{"compound": "antifluorite potassium telluride", "method": "PET-OMAD-S (machine-learned potential)", "volume [A^3/atom]": 44.2, "experiment": "volume 45.15 Å³/atom (diffraction)"}
{"compound": "Nb2Si2C3", "space_group": "I4/mmm", "method": "r2SCAN meta-GGA", "volume [A^3/atom]": 11.4}
{"compound": "Li2AuIn", "space_group": "F-43m, cubic", "method": "DFT-LDA", "volume [A^3/atom]": 15.9, "experiment": "volume 16.90 Å³/atom (diffraction)"}
{"compound": "Ta2NbN3", "space_group": "P-6, hexagonal", "method": "MACE-MPA-0 (machine-learned potential)", "volume [A^3/atom]": 11.4}
{"compound": "zinc-blende BP", "space_group": "F-43m", "system": "at 5 GPa", "method": "GGA-PBE", "volume [A^3/atom]": 11.4, "experiment": "BP (F-43m) at ambient pressure: volume 11.77 Å³/atom (diffraction)"}
{"compound": "rock salt lithium fluoride", "system": "at 10 GPa", "method": "GGA-PBE", "volume [A^3/atom]": 7.5, "experiment": "LiF (Fm-3m) at ambient pressure: volume 8.17 Å³/atom (diffraction)"}
{"compound": "AuCu3-type YIn3", "space_group": "Pm-3m, cubic", "system": "-4.5% biaxial strain in the (001) plane", "method": "PET-OMat-S (machine-learned potential)", "volume [A^3/atom]": 24.2, "experiment": "unstrained YIn3 (Pm-3m): volume 24.33 Å³/atom (diffraction)"}
{"compound": "zinc blende silicon carbide", "system": "-2% uniaxial strain along [110]", "method": "PBE+D3", "remark": "doubtful", "volume [A^3/atom]": 10.2, "experiment": "unstrained SiC (F-43m): volume 10.35 Å³/atom (diffraction)"}
{"compound": "α-lithium aluminate", "system": "at 4.5 GPa", "method": "PBE+D4", "volume [A^3/atom]": 7.8, "experiment": "LiAlO2 (P41212) at ambient pressure: volume 10.52 Å³/atom (diffraction)"}
{"compound": "antifluorite Li2S", "space_group": "Fm-3m", "method": "r2SCAN meta-GGA", "volume [A^3/atom]": 15.4, "experiment": "volume 15.62 Å³/atom (diffraction)"}
{"compound": "Ag", "space_group": "Fm-3m", "method": "DFT-LDA", "volume [A^3/atom]": 16.1, "experiment": "volume 16.87 Å³/atom (diffraction)"}
{"compound": "TaNbB2", "space_group": "P-6m2", "method": "PET-MAD-S 1.6 (machine-learned potential)", "volume [A^3/atom]": 14.7}
{"compound": "antifluorite Be2B", "space_group": "Fm-3m", "method": "GGA-PBE", "volume [A^3/atom]": 8.0, "experiment": "volume 8.49 Å³/atom (diffraction)"}
{"compound": "rhombohedral trinickel diselenide", "method": "GGA-PBEsol", "volume [A^3/atom]": 14.5, "experiment": "volume 15.22 Å³/atom (diffraction)"}
{"compound": "K4ZnAs2", "space_group": "R-3m, rhombohedral", "system": "at 1.5 GPa", "method": "r2SCAN meta-GGA", "volume [A^3/atom]": 33.8, "experiment": "K4ZnAs2 (R-3m) at ambient pressure: volume 36.67 Å³/atom (293 K, diffraction)"}
{"compound": "zinc blende tantalum nitride", "method": "MACE-MPA-0 (machine-learned potential)", "volume [A^3/atom]": 12.6, "experiment": "TaN (P6/mmm): volume 11.28 Å³/atom (diffraction)"}
{"compound": "AgCl", "space_group": "P63mc", "method": "DFT-LDA", "volume [A^3/atom]": 24.1, "experiment": "AgCl (Fm-3m): volume 21.33 Å³/atom (diffraction)"}
{"compound": "KMgP", "space_group": "P4/nmm, tetragonal", "method": "GGA-PBEsol", "volume [A^3/atom]": 24.5}
{"compound": "BaMg2Bi2", "space_group": "P-3m1", "method": "PET-MAD-S 1.6 (machine-learned potential)", "volume [A^3/atom]": 34.6, "experiment": "volume 33.63 Å³/atom (diffraction)"}
{"compound": "LiAg2Si", "space_group": "Fm-3m, cubic", "method": "GGA-PBEsol", "volume [A^3/atom]": 14.7}
{"compound": "AgIn", "space_group": "P3m1, trigonal", "method": "r2SCAN meta-GGA", "volume [A^3/atom]": 21.1}
{"compound": "hexagonal gallium nitride", "system": "-0.75% biaxial strain in the (0001) plane", "method": "DFT-LDA", "volume [A^3/atom]": 11.0, "experiment": "unstrained GaN (P63mc): volume 11.52 Å³/atom (diffraction)"}
{"compound": "Al2TaRu3", "space_group": "P4/mmm, tetragonal", "method": "r2SCAN meta-GGA", "volume [A^3/atom]": 14.2}
{"compound": "B2 cobalt aluminide", "system": "+0.8% biaxial strain in the (001) plane", "method": "EAM (force field)", "volume [A^3/atom]": 13.1}
{"compound": "HfWTiC3", "space_group": "P3m1, trigonal", "method": "GGA-PBEsol", "volume [A^3/atom]": 10.7}
{"compound": "Pd2AgSn", "space_group": "P-6m2, hexagonal", "method": "r2SCAN meta-GGA", "volume [A^3/atom]": 19.5}
{"compound": "TaV2 Laves phase", "space_group": "Fd-3m, cubic", "method": "PW91", "volume [A^3/atom]": 15.2, "experiment": "volume 15.29 Å³/atom (diffraction)"}
{"compound": "InGaN2", "space_group": "P3m1", "system": "-3% biaxial strain in the (0001) plane", "method": "PET-MAD-S 1.6+D3(BJ) (machine-learned potential)", "volume [A^3/atom]": 12.8}
{"compound": "WGe", "space_group": "P-6m2", "method": "r2SCAN meta-GGA", "volume [A^3/atom]": 15.8}
{"compound": "Zn2SSe", "space_group": "P-4m2", "system": "-2% biaxial strain in the (001) plane", "method": "Stillinger-Weber (force field)", "volume [A^3/atom]": 21.1}
{"compound": "rock salt niobium carbide", "space_group": "Fm-3m, cubic", "system": "at 6 GPa", "method": "DFT-LDA", "volume [A^3/atom]": 10.6, "experiment": "NbC (Fm-3m) at ambient pressure: volume 11.16 Å³/atom (diffraction)"}
{"compound": "zinc blende cadmium telluride", "system": "+0.5% biaxial strain in the (001) plane", "method": "GGA-PBEsol", "volume [A^3/atom]": 34.5, "experiment": "unstrained CdTe (F-43m): volume 34.01 Å³/atom (diffraction)"}